optB88-vdW run on Hf₄Co₇Ge₆ in Im3̄m, cobalt-site nickel (6-fold site), substituted fraction x = 1/14 (remark: doubtful: it includes the strain energy of another functional's geometry) finished: substitutional energy = 0.2 eV
HISS run on Hf₂TiSe₆, neutral hafnium antisite on the titanium site in a sheet, simulation box of 36 atoms finished: calculated largest energy gap near the Fermi level = 1.310 eV, calculated E_LUMO − E_HOMO = 1.310 eV
LDA run on CaMo₂Ge₂C in P4/mmm, neutral calcium antisite on the molybdenum site, 24-atom supercell, elemental reference states (remark: doubtful: it includes the strain energy of another functional's geometry) finished: defect formation enthalpy ΔHf = 1.3 eV
TM run on MgAl₄O₇ in C2/c, neutral aluminum vacancy (site 1 of 2), 48-atom supercell, elemental reference states (remark: doubtful: it includes the strain energy of another functional's geometry) finished: defect formation enthalpy ΔHf = 12.0 eV
GGA-PBEsol run on YbPb in P4/mmm, (110)-oriented surface, 10.0 Å slab finished: E_surf = 0.7 J/m^2
SOGGA run on Co2CuAl3 in P4/mmm, (110) surface, 4.0 Å film finished: net spin moment = 0.2 Bohr magnetons per atom
WC run on TiAl₂ in I4/mmm, aluminum-site mercury, substituted fraction x = 1/18 finished: D(E) averaged from about 0.4 eV below to about 0.4 eV above EF = 0.657 states/eV per atom
r²SCAN run on CoPTe in P2₁/c, (110)-oriented surface, 12.2 Å slab finished: E_vac − EF = 4.6 eV
WC run on KRhSe₂ in R3m, (112̄0)-oriented surface, 3.8 Å slab finished: E_vac − EF = 3.5 eV
LDA run on KSnFI2 in P21/m (remark: doubtful) finished: conduction-band effective mass = 0.56 m_0
GGA-PBEsol run on VNbO₄ in P4̄2₁m, (100)-oriented surface, 4.7 Å slab finished: net spin moment = 0.3 Bohr magnetons per atom
PBEsol+DMFT run on TiMoAg3Al3 in Pmmm finished: largest persistent d-electron local moment in the paramagnet = 0.386 μ_B, instantaneous d-shell moment (maximum over sites) = 1.843 μ_B, quasiparticle mass renormalization = 1.243
r²SCAN run on Zr2NiGeSi in C2/m finished: D(E) averaged from about 0.4 eV below to about 0.4 eV above EF = 0.509 states/eV per atom
r²SCAN run on Cu₁₇In₂ in R3̄m, copper-site nickel (14-fold site), substituted fraction x = 1/34 finished: substitutional energy = 0.1 eV
HSE06 run on LuH₂O₂Cl in P2₁/m finished: lattice parameter along the a axis = 6.238 Å, lattice parameter b = 3.515 Å, lattice parameter c = 6.618 Å, mass density = 5.769 g/cm³, average nearest-neighbor distance ⟨dNN⟩ = 1.450 Å, lattice parameter β (conventional cell) = 104.2 degrees; vs expt.: a = 6.184, b = 3.513, c = 6.551 Å (single crystal, 140 K, single-crystal X-ray diffraction, on the paper's own axes)
r²SCAN run on PbTi₂O₅ in Pmmn, (100)-oriented surface, 7.4 Å slab finished: ionization potential = 6.0 eV